Formula	Symmetry	lab value	Functional	Cell volume per atom [Å3/atom]
tetragonal rubidium magnesium copper carbide RbMgCuC4	I-4m2	-	r2SCAN	29.2
cubic beryllium iron oxide BeFe2O4	Fd-3m	-	r2SCAN	9.2
tetragonal zinc beryllium oxide ZnBe4O5	I-4	-	r2SCANh	7.6
rhombohedral Mn2NiGeO6	R-3	-	r2SCAN+rVV10	9.7
Cs2BiF5	I4mm	-	r2SCAN	24.3
cubic gadolinium rhodium tin boride GdRh6SnB2	Fm-3m	-	r2SCAN	14.3
Cs2BaNb4Se12	Cm	-	r2SCAN+rVV10	29.8
SrGa2GeSe6	P1	-	HSEsol	26.2
tetragonal barium selenide Ba5Se4	I4/m	-	r2SCAN+rVV10	39.7
triclinic gadolinium yttrium fluoride GdYF6	P-1	-	r2SCAN	13.7
tetragonal ordered InSb0.5As0.5	P-4m2	-	r2SCAN+rVV10	31.3
hexagonal intermetallic Hf5Ga3	P6_3/mcm	volume 19.48 Å³/atom (diffraction)	r2SCAN	19.5
monoclinic sodium carbide Na2C2	P2_1/c	Na2C2 (I41/acd): volume 18.12 Å³/atom (diffraction)	r2SCAN	18.0
monoclinic barium cerium lutetium oxide Ba2CeLuO6	Pm	-	r2SCAN	17.0
tetragonal ordered Hg0.5Cd0.25Zn0.25Te	I-42m	-	r2SCAN+rVV10	32.9
Cd(OH)2	Pmn21	Cd(OH)2 (Cm): volume 9.85 Å³/atom (diffraction)	r2SCAN+D3	9.7